Calculated properties

C15 ZrCo₂ in Fd3̄m, spin-polarized, FM by PBE → formation energy -0.33 eV/atom [measured: ZrCo2 (Fd-3m): formation enthalpy -107 kJ/mol (298 K, direct synthesis calorimetry)]
NbZrO₄ in P4̄m2 by optB86b-vdW → DOS near EF (about ±0.2 eV) 0.652 states/eV per atom
SnSi4Ge5 in I-4, +0.8% uniaxial strain along [001] by PET-OMat-S (machine-learned potential) → cell volume per atom 23.3 Å³ per atom
NiCu2Al in R3m by MACE-MPA-0 (machine-learned potential) → lowest zone-center optical phonon frequency (negative if imaginary) 91.01 cm⁻¹
Cd₂Ti₂P₃Cl₃ in C2/m by PBE+D3(BJ) → cell volume per atom 20.4 Å³ per atom
S in P3121 by PET-OMat-S (machine-learned potential) → B0 6 GPa [measured: S (amorphous, glassy): bulk modulus 7.9 GPa (273 K)]
wurtzite gallium monoarsenide in P6₃mc, -1.6% strain applied along the [11̄00] axis by Tersoff (force field) (remark: without LO-TO splitting) → highest Γ-point phonon frequency 353 cm⁻¹ [measured: GaAs (P63mc): highest zone-centre phonon 267 cm⁻¹ (nanostructure, Raman scattering at room temperature)]
La₃CI₅ in P1̄ by HSE06@PBE → computed bandgap energy 0.50 eV
Ga₄PAs₃ in Amm2 by PET-OMAD-S (machine-learned potential) → cell volume per atom 22.0 Å³ per atom
Al2PSb in R3m, at 8 GPa by SevenNet-l3i5+D3(BJ) (machine-learned potential) → lowest zone-center optical phonon frequency (negative if imaginary) 43.33 cm⁻¹
Ge2Bi2Se2Te3 in Cm by PBEsol → formation energy -0.15 eV/atom
Sn₄S₇Se in R3m by PBEsol (remark: doubtful) → mh* (harmonic average over directions) 0.888 mₑ
Cr3Si-type Nb₃Rh by PBE (remark: doubtful: it includes the strain energy of another functional's geometry) → formation energy -0.28 eV/atom
Ca₃Ag₃P₂As in P6̄ by PBEsol → cell volume per atom 19.7 Å³ per atom
Rb₄TiPtBr₁₂ in P3̄m1 by LAK (remark: doubtful: it includes the strain energy of another functional's geometry) → formation energy -1.58 eV/atom
In2SeS in R3m, at 6 GPa by optB88-vdW → computed bandgap energy 0.59 eV